Calculated properties

orthorhombic Au2Ba [No. 62]
functional: DFT (PBE)
average volume per atom: 30 Å3/atom
observed: Au2Ba (P6/mmm): volume = 27.44 Å³/atom (diffraction)

rhombohedral Zn3CuPtGd [No. 160]
functional: r²SCAN+rVV10
highest magnetic moment on any atom: 7.05 μB
saturation magnetization: 0.00 T
ferromagnetic stabilization energy relative to the lowest competing magnetic order: -8.8 meV per magnetic atom

TlInBrCl [P21/m]
functional: r²SCAN+rVV10
magnetic moment: 0.0 μB per atom

Rb2KInF6 [C2/c]
functional: r2SCAN meta-GGA
enthalpy of formation: -3.0 eV/atom

trigonal AlFeCaTe4 [No. 156]
functional: DFT (PBE)
average volume per atom: 34 Å3/atom

hexagonal Ga3Ti2Sc3 [No. 193]
functional: DFT (PBE)
mass density: 4.78 g/cc
ΔE vs. competing phases: 30 meV/atom
cohesive energy of the solid: 4.33 eV/atom
density of states at the Fermi level: 1.23 per eV per atom

tetragonal MnMoB2 [No. 109]
functional: r2SCAN meta-GGA
average volume per atom: 10 Å3/atom

hexagonal WTa5C4 [No. 194]
functional: r2SCAN meta-GGA
enthalpy of formation: -0.5 eV/atom